{"compound": "Hf₃Si₃N₈", "space_group": "P6̄, No. 174", "method": "GLLB-SC", "electron effective mass [m_0]": 0.45}
{"compound": "Mg₂GeSiO₆", "space_group": "Cc, No. 9", "system": "under uniaxial strain of +2.4% in the [010] direction", "method": "TPSS", "electron effective mass [m_0]": 0.44}
{"compound": "indium gallium aluminum selenide In₂GaAlSe₆", "system": "freestanding sheet, +6% in-plane biaxial strain", "method": "PBE", "electron effective mass [m_0]": 0.36}
{"compound": "ordered Sn₀.₅Si₀.₅O₂", "space_group": "P2, No. 3", "system": "under uniaxial strain of -0.75% in the [010] direction", "method": "PBEsol", "electron effective mass [m_0]": 0.48}
{"compound": "ordered MgSe₀.₇₅Te₀.₂₅", "space_group": "P3m1, No. 156", "method": "PBE", "electron effective mass [m_0]": 0.19}
{"compound": "barium aluminum tantalum oxide Ba₂AlTaO₆", "space_group": "Fm3̄m, No. 225", "method": "PBEsol", "electron effective mass [m_0]": 0.84}
{"compound": "Zn₃Cd₃S₅Se", "space_group": "P3m1, No. 156", "system": "under uniaxial strain of +1% in the [112̄0] direction", "method": "PBEsol", "electron effective mass [m_0]": 0.12}
{"compound": "α-Ga₂O₃", "system": "under uniaxial strain of -2% in the [0001] direction", "method": "PBEsol", "electron effective mass [m_0]": 0.23, "measured": "Ga2O3 (alpha (corundum, rhombohedral), R-3c): electron mass = 0.316 m_e (film, along c, infrared ellipsometry)"}
{"compound": "α-Sr3P2O8", "space_group": "R-3m", "method": "WC", "electron effective mass [m_0]": 0.44}
{"compound": "GeSb₂S₂Te₂", "system": "freestanding sheet", "method": "r²SCAN", "electron effective mass [m_0]": 0.13}
{"compound": "InBN₂", "space_group": "P4̄m2, No. 115", "method": "WC", "electron effective mass [m_0]": 0.16}
{"compound": "ordered Mg₀.₄Zn₀.₆O", "space_group": "I4̄m2, No. 119", "method": "LDA", "electron effective mass [m_0]": 0.23}
{"compound": "La₂O₂Se", "space_group": "P3̄m1, No. 164", "system": "+2% axial strain along [0001] at fixed cross-section", "method": "PBE", "remark": "doubtful", "electron effective mass [m_0]": 0.90}
{"compound": "LiBaBi intermetallic", "space_group": "P6̄2m, No. 189", "method": "PBE", "electron effective mass [m_0]": 0.11}
{"compound": "ordered Sc₀.₅In₀.₅N", "space_group": "R3̄m, No. 166", "method": "LDA", "electron effective mass [m_0]": 0.70}
{"compound": "Cs2CuBiBr6", "space_group": "Fm-3m", "method": "PBEsol", "electron effective mass [m_0]": 0.28}
{"compound": "scandium gallium aluminum nitride ScGaAlN₃", "space_group": "P3m1, No. 156", "method": "PBE", "electron effective mass [m_0]": 0.47}
{"compound": "barium scandium zirconium oxide BaSc₂ZrO₆", "space_group": "R32, No. 155", "method": "r²SCAN", "electron effective mass [m_0]": 0.74}
{"compound": "Mg2ZnO3", "space_group": "P-3m1", "system": "+1% biaxial strain in the (0001) plane", "method": "PBEsol", "electron effective mass [m_0]": 0.32}
{"compound": "In2Te3", "system": "sheet, on the lattice of Sb2Te3", "method": "SCAN", "electron effective mass [m_0]": 0.17}
{"compound": "trigonal Se", "space_group": "P3221", "method": "r²SCAN+D3(BJ)", "electron effective mass [m_0]": 0.21}
{"compound": "double perovskite AgRb₂SbCl₆", "method": "r²SCAN", "electron effective mass [m_0]": 0.36}
{"compound": "scandium indium aluminum nitride Sc₂InAlN₄", "space_group": "C2/m, No. 12", "system": "strained +1.5% in shear between [100] and [010]", "method": "PBE", "remark": "doubtful", "electron effective mass [m_0]": 0.64}
{"compound": "Mo₃S₅Te", "system": "freestanding sheet, +1% in-plane biaxial strain", "method": "PBEsol", "electron effective mass [m_0]": 0.46}
{"compound": "Zn2PbGeO6", "space_group": "R3", "method": "PBEsol", "electron effective mass [m_0]": 0.15}
{"compound": "anhydrite II (CaSO₄)", "system": "(001) in-plane biaxial strain of -2.4%, no out-of-plane cell relaxation", "method": "AM05", "electron effective mass [m_0]": 0.54}
{"compound": "sodium bismuth oxide NaBiO₃", "space_group": "R3c, No. 161", "method": "PBE", "electron effective mass [m_0]": 0.66}
{"compound": "ZnBa₂TeO₆", "space_group": "Fm3̄m, No. 225", "system": "+2% isotropic strain within the (001) plane", "method": "BLYP", "electron effective mass [m_0]": 0.20}
{"compound": "Al4PAs2Sb", "space_group": "P3m1", "method": "LDA", "remark": "doubtful", "electron effective mass [m_0]": 0.21}
{"compound": "Ba₂H₃NO₆", "space_group": "P6̄2m, No. 189", "method": "LDA", "electron effective mass [m_0]": 3.42}
{"compound": "ZrHf₃S₅Se₃", "space_group": "Cm, No. 8", "system": "+1% isotropic strain within the (100) plane", "method": "rev-vdW-DF2", "electron effective mass [m_0]": 0.58}
{"compound": "tin oxide SnO", "space_group": "Cmce, No. 64", "method": "r²SCAN", "electron effective mass [m_0]": 0.31}